Simulation summary

* tetragonal Fe2CoGe in P4/mmm, +1% biaxial (100) strain at constant perpendicular cell length: BEEF-vdW DOS within ~0.2 eV of EF 0.910 states/eV per atom, average Fermi velocity 2.091 10⁵ m/s, spin polarisation near the Fermi level -60.82 %, max. atomic spin moment ms 2.407 μB, E_strained − E_unstrained 2.606 meV atom⁻¹, average in-plane stress (σxx + σyy)/2 (tensile > 0) 3.443 GPa
* tetragonal silver zinc phosphate (AgZnPO4) in I-4, (001) in-plane biaxial strain of +0.8%: r2SCAN a-axis lattice constant 5.182 angstrom, c lattice constant 7.412 angstrom, volumetric mass density 4.476 g/cm³, average nearest-neighbor distance 1.721 angstrom, distance from zinc to the closest atom in its first coordination shell 1.948 angstrom, longest Zn–neighbour distance in the first coordination sphere 1.948 angstrom
* HfFeIrAl in F-43m: HSE06 (remark: without LO-TO splitting) highest optical phonon frequency at Γ 297 cm⁻¹
* skutterudite iridium triantimonide, (111) in-plane biaxial strain of -0.8%: PET-MAD-S 1.6 (machine-learned potential) atomic volume 25.1 Å³ per atom; vs experiment: unstrained IrSb3 (Im-3): volume 24.73 Å³/atom (diffraction)
* KSrRhH6 in F-43m, +1% biaxial strain in the (110) plane: PET-OMAD-S (machine-learned potential) atomic volume 12.7 Å³ per atom
* rhombohedral Cd4HgS3Te2 in R3m: HISS average electron effective mass 0.13 m_e
* orthorhombic BaCaCdSb2 in Cmc21: PBEsol frequency of the lowest Γ-point optical mode (negative values denote imaginary frequencies) 50.15 cm⁻¹
* RbCu4P3 in R-3m: HSE06 frequency of the lowest Γ-point optical mode (negative values denote imaginary frequencies) 58.19 cm⁻¹
* tetragonal Mg2PbSiP4 in I-4: r2SCAN atomic volume 23.6 Å³ per atom
* hexagonal Mg3Ir2RhSi3 in P-62m: HSE12s+SOC atomic volume 14.4 Å³ per atom
* orthorhombic AuAgCu in Imm2: LDA DOS within ~0.2 eV of EF 0.261 states/eV per atom, average Fermi velocity 11.11 10⁵ m/s
* cubic Ta2WCu in Fm-3m: PBEsol DOS within ~0.2 eV of EF 0.842 states/eV per atom, average Fermi velocity 3.470 10⁵ m/s, GH 65.37 GPa, E_VRH 178.8 GPa, elastic tensor component C11 271.2 GPa, elastic tensor component C12 202.0 GPa
* Au3Sn6BiSb2 in C2/m: PET-OMat-S (machine-learned potential) atomic volume 26.9 Å³ per atom
* tetragonal Rb2ZnCl2Br2 in I4/mmm: HSE06 formation energy -1.64 eV atom⁻¹
* tetragonal Ca3PdAg2 in P4/mmm: PET-MAD-S 1.6 (machine-learned potential) atomic volume 23.7 Å³ per atom
* orthorhombic Rb2SnBrI3 in Immm, constrained to the Cs2SnBrI3 lattice: r2SCAN (remark: doubtful) relative permittivity εr (electronic contribution, averaged over directions) 4.655, polarization-averaged long-wavelength refractive index 2.158
* orthorhombic CdHg3ZnSe5 in Imm2: r2SCAN+SOC atomic volume 27.7 Å³ per atom
* InBP2 in Pmc21: PBEsol frequency of the lowest Γ-point optical mode (negative values denote imaginary frequencies) 37.76 cm⁻¹
* tetragonal CsRbHfCl4Br2 in I-4m2: r2SCAN0 atomic volume 32.0 Å³ per atom
* Ag2HgGeTeSSe2 in P1: HISS calculated band-gap energy 0.97 eV
* monoclinic BaZrAsPO8 in Cm, (001) in-plane biaxial strain of -1.6%: DSH calculated band-gap energy 8.29 eV
* orthorhombic YSbO4 in Cmmm: PBEsol (remark: without LO-TO splitting) highest optical phonon frequency at Γ 744 cm⁻¹
* Hf2RhCu3 in P4mm, at 16 GPa: AM05 DOS within ~0.2 eV of EF 0.482 states/eV per atom
* VPdNi2Ge2 in P4mm, at 15 GPa: MS-PBEl DOS within ~0.2 eV of EF 0.722 states/eV per atom